Calculated properties

formula; symmetry; case; functional; remark; result; measured
wurtzite zinc oxide; P6₃mc, #186; -; PBE+D3(BJ); -; mean atomic volume 12.2 A^3/atom; volume 11.90 Å³/atom (298 K, diffraction)
orthorhombic MgCd₂ZnSe₄; Amm2, #38; -3.6% uniaxial strain along [100]; PBEsol; doubtful; εs 10.0; -
trigonal PtNiCuAl₃; P3m1, #156; -; EAM (force field); without LO-TO splitting; highest phonon wavenumber at q = 0 (without LO–TO splitting) 293 cm⁻¹; -
monoclinic NiIrCl₆; C2, #5; -3% uniaxial strain along [100]; PBE+D3(BJ); -; mean atomic volume 21.2 A^3/atom; -
fcc Fe; Fm-3m; -; PBE; not the ground state; bulk modulus K 210 GPa; bulk modulus 127 GPa (fcc, zero-pressure value from linear pressure fit, synchrotron X-ray diffraction)
orthorhombic Er₂FeBC; Pnma, #62; -; PBE; 4f levels left out; theoretical E_CBM − E_VBM over the mesh k-points only (may exceed the true Eg, taken as 0 if below 0.1 eV) 0.00 eV; -
Ga5PSb4; R3m; -; PET-OMat-S (machine-learned potential); -; mean atomic volume 28.1 A^3/atom; -
A15 Ti₃Ir; -; -2.4% uniaxial strain along [111]; PET-MAD-S 1.6 (machine-learned potential); -; mean atomic volume 15.6 A^3/atom; unstrained Ti3Ir (Pm-3n): volume 15.71 Å³/atom (diffraction)
FeNi2; Fd-3m; -; PBE; -; "electronic DOS in a window of about ±0.2 eV centered on the Fermi energy 1.276 states/eV per atom; spin polarization near the Fermi level -73.24 %; highest spin moment of any atom 3.030 μ_B; ΔE (vs. Cmmm phase) 176.1 meV atom⁻¹"; -
orthorhombic LaTiSi₂; Pmn2₁, #31; +1% biaxial strain in the (001) plane; PBE; -; mean atomic volume 20.1 A^3/atom; -
cubic PdGeAs; F4̄3m, #216; -; MACE-MPA-0 (machine-learned potential); -; mean atomic volume 18.9 A^3/atom; -
tetragonal Sr₂ZnN₂; I4/mmm, #139; -; PBEsol; -; "unit cell dimension a 3.826 Å; c 12.71 Å; D_calc 4.793 g/cm3; avg. NN distance rNN 2.102 Å"; a = 3.857, c = 12.935 Å (diffraction)